DFT results

Within MACE-MPA-0 (machine-learned potential), Al4CdMgO8 (F-43m) is found to have a longitudinal sound velocity vl (polycrystalline) of 7.991 km/s, a transverse elastic wave velocity in the polycrystal of 4.161 km/s and a Debye temperature ΘD from the average sound velocity of 637.3 K. Within GGA-PBEsol, SnIn (Pm-3m) is found to have a DOS within ~0.2 eV of EF of 0.511 states/eV per atom, an average electron speed at the Fermi level of 13.35 10⁵ m/s and a total energy with respect to the C2/m structure of 17.64 meV atom⁻¹. Within PET-OMAD-S (machine-learned potential), zinc-blende cadmium selenide (remark: without LO-TO splitting) is found to have an ω_max(Γ) of 167 cm^-1. Experimentally, CdSe (F-43m) has a zone-centre TO phonon of 169 cm⁻¹ (zincblende, 300 K). 2H-germanium (+2.4% equibiaxial strain in (0001), other strain components zero) was studied in GGA-PBE, where its strain energy equals 12.53 meV atom⁻¹ and its average in-plane normal stress (+ tensile, − compressive) equals 3.324 GPa. Within GGA-PBEsol, a nanosheet of Ti3ZrTe4P2 (in-plane εxx = εyy = +3%) is found to have a DOS within ~0.2 eV of EF of 0.391 states/eV per atom, a strain energy of 17.72 meV atom⁻¹ and a mean in-plane stress (σxx + σyy)/2 (negative in compression) of 4.107 N/m. anatase titanium dioxide (I4_1/amd) (P = 6 GPa) was studied in GGA-PBE, where its calculated band-gap energy equals 2.03 eV. Experiment gives TiO2 (anatase, I41/amd) at ambient pressure a band gap of 3.2 eV (bulk). Within GGA-PBE, La2Si2O7 (lanthanum disilicate) (Fd-3m) (-2.4% uniaxial deformation along [001], cell otherwise fixed) (remark: without LO-TO splitting) is found to have an ω_max(Γ) of 661 cm^-1. Cd3SeTe2 (Imm2) was studied in r²SCAN, where its electron effective mass equals 0.09 m_0. Within r²SCAN, AgAlO2 (silver aluminate) (P6_3/mmc) (remark: doubtful) is found to have a mh* (harmonic average over directions) of 5.804 m_0. Na6CoO4 (P42/nmc) was studied in r²SCAN, where its magnetic moment equals 0.27 Bohr magnetons per atom. beta-MgCl2 (P-3m1) (+1.5% biaxial strain in the (0001) plane, other dimensions held) was studied in r²SCAN, where its mh* (harmonic average over directions) equals 1.389 m_0. In4Al2B2Sb3As5 (Amm2) was studied in LDA, where its formation enthalpy equals 0.01 eV atom⁻¹. HfSi4C5 (R3m) was studied in GGA-PBE, where its electron effective mass equals 0.71 m_0. Within PBE+D3, In2SeS (P-6m2) (biaxially strained by +0.8% in the (0001) plane) (remark: doubtful: the gap is so narrow that the bands may be inverted) is found to have a mh* (harmonic average over directions) of 0.102 m_0. HfMo2 (Fd-3m) was studied in MACE-MPA-0 (machine-learned potential), where its wavenumber of the lowest-lying optical phonon at the Brillouin zone centre (negative if imaginary) equals 101.9 cm^-1. L10 iron platinum (P4/mmm) was studied in GGA-PBEsol, where its wavenumber of the lowest-lying optical phonon at the Brillouin zone centre (negative if imaginary) equals 167.1 cm^-1. Within PBE0, AlIn2Cu3O6 (C2/m) is found to have a calculated band-gap energy of 2.67 eV. InBi (P4/nmm) was studied in r²SCAN+rVV10, where its atomic volume equals 30.5 Å3/atom. In the lab, it shows a volume of 29.88 Å³/atom (diffraction). Within HSE06, PbSnO3 (lead metastannate) (P4mm) (constrained to the PbTiO3 lattice) is found to have a calculated direct band gap of 3.931 eV. In the lab, unstrained PbSnO3 (Fd-3m) shows a band gap of 2.8 eV (powder, UV-vis diffuse reflectance). Within r²SCAN, NaAgO (F-43m) is found to have an atomic volume of 14.6 Å3/atom. When NaAgO (I-4m2) is measured, the volume is 17.37 Å³/atom (diffraction). GaInSc2O6 (P1) (P1 site ordering, fraction of unlike pairs = 57%) was studied in SevenNet-0 (machine-learned potential), where its Debye temperature ΘD from the average sound velocity equals 431.3 K. GeSi7 (R3m) was studied in LDA, where its atomic volume equals 19.8 Å3/atom. Within r²SCAN, GaFeMn (P6_3/mmc) is found to have a DOS within ~0.2 eV of EF of 0.386 states/eV per atom, a spin polarization near the Fermi level of -2.04 % and a max. atomic spin moment ms of 3.411 Bohr magnetons. Within GGA-PBEsol, Li2BiNbS6 (R-3) (on the lattice of Li2TaNbS6) is found to have a nearest-neighbor distance averaged over all atoms of 2.377 angstrom and a mean distance d_avg of the 6 nearest atoms from the Bi site of 2.651 angstrom. Within BLYP, B2 ZrPd (Pm-3m) is found to have a DOS within ~0.2 eV of EF of 1.215 states/eV per atom and an average electron speed at the Fermi level of 4.728 10⁵ m/s. ZnMgO2 (R-3m) was studied in rigid-ion Morse (force field), where its total energy with respect to the Cm structure equals -95.09 meV atom⁻¹. Within PET-OMAD-S+D3(BJ) (machine-learned potential), ZrSSe (P3m1) (remark: without LO-TO splitting) is found to have an ω_max(Γ) of 323 cm^-1. MoWSe2Te2 (P2_1/m) (biaxially strained by +0.8% in the (001) plane) was studied in PBE+D3(BJ), where its calculated band-gap energy equals 0.00 eV. MoSeTe (P-6m2) (+4.5% shear deformation between [11-20] and [0001]) was studied in optB88-vdW, where its wavenumber of the lowest-lying optical phonon at the Brillouin zone centre (negative if imaginary) equals 14.19 cm^-1. Within MACE-MPA-0 (machine-learned potential), In2Sc5N7 (C2/m) is found to have a bulk modulus B0 of 179 GPa. CrKH3 (Pm-3m) was studied in LDA (remark: without LO-TO splitting), where its ω_max(Γ) equals 1202 cm^-1. GaInNSb (P3m1) was studied in r²SCAN, where its DOS within ~0.2 eV of EF equals 0.260 states/eV per atom.